With r2SCAN meta-GGA, we obtain for rutile hafnium oxide ((001) in-plane biaxial strain of +2%) a softest optical mode frequency at q = 0 (negative if unstable) of 100.1 cm^-1, an average κ_L at 300 K of 23.21 W/m-K, a lattice thermal conductivity κ_⊥ (normal to c) at 300 K of 18.49 W/m-K, a c-axis phonon thermal conductivity κ_ph at T = 300 K of 32.66 W/m-K and an average κ_L at 300 K (isotopically pure) of 23.36 W/m-K. In experiments on unstrained HfO2 (monoclinic, P21/c), the thermal conductivity is 1.14 W/(m K). In experiments on unstrained HfO2 (phase not stated), the thermal conductivity is 1.14 W/(m K) (298 to 698 K) and the thermal conductivity is 1.73 W/(m K) (ceramic).
Calculations on Al7 Ti1 in No. 225 with HSE06 hybrid DFT yield a near-Fermi-level density of states (DOS, window half-width ≈ 0.2 eV) of 0.536 states/eV per atom.
Calculations on PbSb2O6-type SrSb2O6 in P-31m with DFT (PBEsol) yield a cell volume per atom of 14.6 Å³/atom. Experiment gives it a volume of 14.35 Å³/atom (294 K, diffraction).
With DFT (PBEsol), we obtain for ullmannite-type IrBiSe a computed smallest direct gap of 1.021 eV.
With HSE06 hybrid DFT, we obtain for Au2 Hf3 in No. 139 a computed band gap of 0.00 eV.
With PET-OMat-S (machine-learned potential), we obtain for La2Fe2AlSiC in Cm a v_t (polycrystal) of 2.693 km/s and a Debye temperature (elastic) of 338.2 K.
With DFT (PBEsol), we obtain for C3 Mg2 N6 Zn1 in No. 12 (4 GPa) a computed band gap of 2.86 eV.
With MS2, we obtain for Nb1 Rh1 in No. 123 a cell volume per atom of 15.5 Å³/atom. Experiment gives it a volume of 15.38 Å³/atom (diffraction).